La₅MgCo₂ (Immm)
functional: r2SCAN meta-GGA
unscreened Drude ħω_p: 3.12 eV
smallest eigenvalue of the unscreened plasma frequency tensor: 2.90 eV
lowest bulk plasmon energy: 10.20 eV
LSPR quality factor −ε′/ε″ (λ = 633 nm): 0.26
solar-weighted absorptance of an optically thick sample: 37 %
VLT (10 nm film): 24 %

Ba₂PtF₆ (Cmce)
functional: r2SCAN meta-GGA
number of 5p electrons per barium atom in filled states: 5.9
barycentre of the filled part of the Ba 5p band referenced to the valence band edge E_v: -11.04 eV
number of 5d electrons per platinum atom in filled states: 8.3
barycentre of the filled part of the Pt 5d band referenced to the valence band edge E_v: -1.05 eV
number of 2p electrons per fluorine atom in filled states: 5.7
barycentre of the filled part of the F 2p band referenced to the valence band edge E_v: -4.10 eV

Co₅Ir (Amm2)
functional: r2SCAN meta-GGA
Ir atomic magnetic moment μ(Ir): 0.61 μ_B

K₂PrBr₅ (Pnma)
functional: HSE06 hybrid DFT
remark: 4f levels left out
calculated energy gap: 5.1 eV

Y₂Pt₃GaAl₄ (P4̄m2)
functional: r2SCAN meta-GGA
spectral reflectance R(λ) at 450 nm: 46 %
spectral reflectance R(λ) at 550 nm: 54 %
spectral reflectance R(λ) at 633 nm: 66 %
spectral reflectance R(λ) at 650 nm: 67 %

SrPtP₂O₇ (Imma)
functional: r2SCAN meta-GGA
modulus of rigidity: 32.8 GPa
Young's modulus E: 85.3 GPa
Poisson coefficient: 0.30
ρ_calc: 5.03 g/cm^3
bulk modulus B: 67.6 GPa
elastic anisotropy index Aᵁ: 0.88

YMg15 (P-6m2)
functional: r2SCAN meta-GGA
heat of formation: 0.0 eV per atom

Ca₄Rh₂CuZn (P6̄m2)
functional: r2SCAN+rVV10
elastic constant C11: 80.4 GPa
elastic constant C12: 47.1 GPa
elastic constant C13: 14.0 GPa
elastic constant C33: 29.5 GPa
elastic constant C44: 6.3 GPa

δ-NiIn (Pm3̄m)
functional: r2SCAN meta-GGA
Bader partial charge averaged over Ni sites: -0.36 e
Bader partial charge averaged over In sites: 0.36 e

MnPd₆Bi (P4/mmm)
functional: r2SCAN meta-GGA
Mn–Pd nearest-neighbor distance: 2.76 Å
shortest Pd–Pd bond length: 2.76 Å
Pd–Bi nearest-neighbor distance: 2.84 Å

Sc₂Cu₂Al (P4/mbm)
functional: r2SCAN meta-GGA
number of 3d electrons per scandium atom in filled states: 1.9
occupied Sc 3d band center relative to the Fermi level: -1.91 eV
number of 3d electrons per copper atom in filled states: 9.7
occupied Cu 3d band center relative to the Fermi level: -3.57 eV
number of 3p electrons per aluminum atom in filled states: 2.7
occupied Al 3p band center relative to the Fermi level: -2.35 eV

LaNi₂Al₁₀ (Cmcm)
functional: r2SCAN meta-GGA
ε_2^inter(0.5 eV): 147
ε_2^inter(0.75 eV): 81
ε_2^inter(1 eV): 60
ε_2^inter(1.25 eV): 46
ε_2^inter(1.5 eV): 38
ε_2^inter(2 eV): 28

YSc₂N₃ (Immm)
functional: r2SCAN meta-GGA
electron effective mass for density of states calculations: 0.63 m₀
effective density of states for electrons at T = 300 K: 1.3e+19 cm^-3
energy separation between the two lowest conduction bands: 1.39 eV
hole effective mass: 0.47 m₀
valence band DOS mass: 0.73 m₀
effective density of states in the valence band at 300 K: 1.6e+19 cm^-3

CeVSb₃ (Pbcm)
functional: r2SCAN+rVV10
magnetic moment: 0.1 μB/atom
measured: saturation moment per atom = 0.36 μB

CoRh₅Ir₂ (I4/mmm)
functional: r2SCAN meta-GGA
EFG tensor eigenvalue V_zz for Co: 4.21 ×10²¹ V/m²
asymmetry parameter of the electric field gradient at Co: 0.03
magnitude of the Co quadrupole coupling constant: 42.8 MHz
Co NQR frequency ν_NQR (highest line): 9.16 MHz

RbNdF₄ (Pnma)
functional: r2SCAN meta-GGA
m_e*: 0.66 m₀

Ca₂MgCu₃Sn₄ (P4̄m2)
functional: r2SCAN meta-GGA
plasma energy ħω_p: 4.46 eV
RMS Fermi velocity: 6.44 ×10⁵ m/s
resistivity–mean free path product (ρλ): 17.2 ×10⁻¹⁶ Ω m²
ħω_p,min: 3.11 eV
maximum plasma frequency: 5.01 eV
figure of merit ρλ along the optimal transport axis: 14.4 ×10⁻¹⁶ Ω m²

Ti₅NiPd₄ (P4/mmm)
functional: r2SCAN meta-GGA
number of 3d electrons per titanium atom in filled states: 2.8
occupied Ti 3d band center relative to the Fermi level: -1.86 eV
number of 3d electrons per nickel atom in filled states: 8.8
occupied Ni 3d band center relative to the Fermi level: -2.55 eV
number of 4d electrons per palladium atom in filled states: 9.2
occupied Pd 4d band center relative to the Fermi level: -3.85 eV

Li₂GaAlSi₂O₈·2H₂O (P2₁)
functional: r2SCAN meta-GGA
heat of formation: -2.3 eV per atom

CH₆Br₃CaN₃ (Pnma)
functional: r2SCAN+rVV10
average Bader volume per Ca atom: 13.5 Å^3
average Bader volume per C atom: 4.5 Å^3
average Bader volume per N atom: 17.9 Å^3
average Bader volume per H atom: 3.4 Å^3
average Bader volume per Br atom: 42.4 Å^3

C5H7Cl2N5O (Pnma)
functional: r2SCAN+rVV10
H–N nearest-neighbor distance: 1.02 Å
C–H nearest-neighbor distance: 1.08 Å
C–O nearest-neighbor distance: 1.22 Å
C–N nearest-neighbor distance: 1.31 Å
shortest C–C bond length: 1.37 Å
H–Cl nearest-neighbor distance: 2.00 Å

HgFe2Cl8 (C2/m)
functional: r2SCAN+U+rVV10
calculated lowest direct bandgap: 2.39 eV
calculated E_gap with SO coupling: 2.36 eV

SrLaAu₂ (P4/mmm)
functional: r2SCAN meta-GGA
N(E_F): 0.78 per eV per atom

SrHf₄N₆ (Cmcm)
functional: r2SCAN shifted to the HSE06 gap
refractive index along the a axis at 589 nm: 3.19
index of refraction for b-polarized light (589 nm): 3.07
real part of the refractive index for E ∥ c at 589 nm: 2.86